{"formula": "CsO8Te3Y", "sg": "R-3", "xc": "r2SCAN+D3", "lattice parameter along the a axis [angstrom]": 7.298, "c lattice constant [angstrom]": 28.919, "experiment": "a = 7.377, c = 28.933 Å (298 K, diffraction)"}